{"compound": "CeRuSi", "space_group": "P4/nmm", "method": "r²SCAN", "V/N [A^3/atom]": 20.4, "expt.": "volume 20.24 Å³/atom (diffraction)"}
{"compound": "triclinic Hf₇N₈", "space_group": "P-1", "method": "r²SCAN", "V/N [A^3/atom]": 12.2}
{"compound": "rhombohedral Sc₄Rh₂PtIn", "space_group": "R-3m", "method": "r²SCAN", "V/N [A^3/atom]": 18.2}
{"compound": "Am3TaO6Cl3", "space_group": "P63/m", "method": "r²SCAN", "V/N [A^3/atom]": 14.9}
{"compound": "SrMg6Ni6", "space_group": "Immm", "method": "r²SCAN", "V/N [A^3/atom]": 15.8}
{"compound": "tetragonal CaCu₂Al₂", "space_group": "I4/mmm", "method": "r²SCAN", "V/N [A^3/atom]": 17.7}
{"compound": "rhombohedral Y₂Ni₁₅Ru₂", "space_group": "R-3m", "method": "r²SCAN", "V/N [A^3/atom]": 12.6}
{"compound": "monoclinic La₂NiGeN", "space_group": "P2₁/m", "method": "r²SCAN", "V/N [A^3/atom]": 20.9}
{"compound": "rhombohedral Li₂Ni₃Ge₂", "space_group": "R-3m", "method": "r²SCAN", "V/N [A^3/atom]": 12.7}
{"compound": "MoMnPt14", "space_group": "P4/mmm", "method": "r²SCAN", "V/N [A^3/atom]": 15.2}
{"compound": "6H-perovskite NaBa₃Ru₂O₉", "method": "r²SCAN", "V/N [A^3/atom]": 14.4, "expt.": "volume 14.40 Å³/atom (293 K, diffraction)"}
{"compound": "monoclinic Zr₃Cu₂Si₄", "space_group": "C2/m", "method": "r²SCAN", "V/N [A^3/atom]": 15.8}
{"compound": "Cr2TiO8", "space_group": "C2/c", "method": "r²SCAN+rVV10", "V/N [A^3/atom]": 13.7}
{"compound": "triclinic CsV₂Br₈", "space_group": "P-1", "method": "r²SCAN+U+rVV10", "V/N [A^3/atom]": 33.8}
{"compound": "cubic Tl₂Pd₂O₇", "space_group": "Fd-3m", "method": "r²SCAN", "V/N [A^3/atom]": 11.8}
{"compound": "Sc3Hf4", "space_group": "P63/m", "method": "r²SCAN", "V/N [A^3/atom]": 23.1}